Calculated properties

lithium niobite (P6$_{3}$/mmc, hexagonal) (biaxially strained by +2% in the (10$\bar{1}$0) plane) was studied in PBEsol+DMFT, where its calculated bandgap energy equals 1.62 eV. Within r2SCAN-L, ordered CuS$_{0.5}$Te$_{0.5}$ (P$\bar{4}$m2, tetragonal) is found to have a formation enthalpy of -0.19 eV per atom. Within DFT-HSE06, Te (R-3) (at 1 GPa) (remark: without LO-TO splitting) is found to have a highest optical phonon frequency at Γ of 151 1/cm. In experiments on Te (hexagonal (trigonal) tellurium, P3121) at ambient pressure, the highest zone-centre phonon is 141.1 cm⁻¹ (Raman). gallium arsenide (P6$_{3}$/mmc, hexagonal) was studied in PET-OMAD-S (machine-learned potential), where its compression modulus equals 76 GPa. As measured, GaAs (zincblende, F-43m) has a bulk modulus of 75.5 GPa (300 K).